Simulation summary

Compound  Space group  System  Method  Remark  Result  lab value
red bronze KMo3O9  C2/m  -  DFT (PBE)  -  energy of formation -2.02 eV per atom  -
LaB6  Pm-3m  -  HSE06+D3  -  bulk modulus 191 GPa  bulk modulus = 170 GPa (single crystal, 200 K, ultrasonic)
AlB2-type hafnium diboride  -  -  BEEF-vdW  -  isotropic shear modulus 245 GPa; isotropic Young's modulus 557 GPa; isotropic Poisson's ratio 0.138; elastic constant C11 602 GPa; elastic constant C12 68.1 GPa; elastic constant C13 130 GPa  shear modulus = 223 GPa (ceramic), Young's modulus = 500 GPa (298 K), Poisson's ratio = 0.12 (298 K)
LiOH (lithium hydroxide)  P4/nmm  -  hybrid DFT (HSE06)  -  calculated band gap 5.80 eV  -
AuCu3-type Pd3La  -  -  optB86b-vdW  -  lattice constant a 4.188 Å  a = 4.233 Å (ordered Cu3Au type)
WOCl4  I4  -  r2SCAN+D4  -  volume 23.8 Å³ per atom  volume = 23.94 Å³/atom (diffraction)
wittichenite (Cu3BiS3)  -  single point on the r2SCAN geometry  LC-ωPBE  -  calculated least direct gap 6.36 eV  Cu3BiS3 (P212121): smallest direct gap = 1.18 eV (film, 80 K, optical absorption onset)
cubic zinc selenide  -  -  B3LYP  without LO-TO splitting  top optical phonon 190 cm⁻¹  highest zone-centre phonon = 205 cm⁻¹ (zinc blende, powder, 300 K, Raman scattering)
chalcopyrite manganese germanium diphosphide  -  -  DFT (PBE)  -  spin moment of Mn 3.43 μB  -
Cs3Sb2Br9 (cesium antimony bromide)  P-3m1  -  r2SCAN+D4  -  lattice constant a 7.906 Å; lattice constant c 9.736 Å  a = 7.93, c = 9.716 Å (diffraction)
NiCeC2  Amm2  -  r2SCAN+D4  -  volume 13.1 Å³ per atom  -
BaNaP3O9  P212121  -  LAK  -  volume 14.0 Å³ per atom  volume = 14.02 Å³/atom (diffraction)
rock-salt europium telluride  -  -  optB86b-vdW  -  TO phonon at Γ 120 cm⁻¹  zone-centre TO phonon = 111.7 cm⁻¹ (2 K, IR measurements)
In2Ag2GeSe6  Cc  -  BEEF-vdW  -  volume 28.6 Å³ per atom  volume = 25.76 Å³/atom (diffraction)
wurtzite zinc oxide  P63mc  geometry optimized at the r²SCAN-D4 level  DFT (r2SCAN)  of the electrons alone, at long wavelengths  refractive index 2.09; birefringence 0.0143  refractive index = 2 (zincite), size of the birefringence = 0.016 (zincite, at 589 nm, natural crystal, 99.63% ZnO)
Zn3P2S8  P-4n2  -  revPBE  -  calculated least direct gap 2.33 eV  band gap = 3.12 eV (optical)
half-Heusler TiPtSn  F-43m  -  optB88-vdW  -  energy of formation -0.83 eV per atom  -
Pb2Nb2O15Se4  C2/c  -  optB88-vdW  -  lattice constant a 26.803 Å; lattice constant b 7.042 Å; lattice constant c 7.714 Å; cell angle β 94.03 degrees  -
zinc-blende cadmium telluride  F-43m  -  r2SCAN+D3  -  TO phonon at Γ 140 cm⁻¹  zone-centre TO phonon = 140 cm⁻¹ (single crystal, 293 K, polished on pitch, infrared reflectivity)
Cu2CeSi2  I4/mmm  -  OFR2  -  bulk modulus 124 GPa  bulk modulus = 120 GPa
Eu3S4 (europium(II,III) sulfide)  I-43d  -  vdW-DF-cx  -  volume 21.5 Å³ per atom  volume = 22.14 Å³/atom (diffraction)
rhombohedral boron carbide  R-3m  -  PBE+D3  -  volume 7.3 Å³ per atom  -
Ti3O5(OH)2  C2/m  -  PBE0  -  lattice constant a 16.282 Å; lattice constant b 3.727 Å; lattice constant c 9.406 Å; cell angle β 99.66 degrees  -
α-PbAlO4B  -  -  optB88-vdW  -  energy of formation -2.56 eV per atom  -
LuLa3Se6  Pnnm  -  HSEsol  -  lattice constant a 14.572 Å; lattice constant b 17.527 Å; lattice constant c 4.141 Å  a = 14.62, b = 17.574, c = 4.154 Å (single crystal, 193 K, single-crystal X-ray diffraction, on the paper's own axes)
livingstonite HgSb4S8  -  -  OFR2  -  lattice constant a 21.752 Å; lattice constant b 3.902 Å; lattice constant c 30.251 Å; cell angle β 104.06 degrees  -
anti-ReO3 copper nitride  -  -  AM05  -  calculated band gap 0.05 eV  optical gap = 1.92 eV (anti-ReO3, UV-vis absorption)
CaI2 (calcium iodide)  P-3m1  cell and ions relaxed in r2SCAN+rVV10  PBE0  -  calculated band gap 5.26 eV  band gap = 6.0 eV
CsInCl3  I4/m  -  r2SCAN0  -  calculated least direct gap 3.94 eV  optical gap = 2.9 eV (charge-ordered distorted double perovskite, 300 K, optical absorbance in diamond anvil cell)
Nd3Te4  I-43d  -  revTPSS  -  lattice constant a 9.461 Å  a = 9.43 Å (Th3P4 type)
V4AlS8  F-43m  -  vdW-DF2  -  energy of formation -1.11 eV per atom  -
CoLaGe3  I4mm  -  HSE06+D3  -  Debye temperature 391 K  -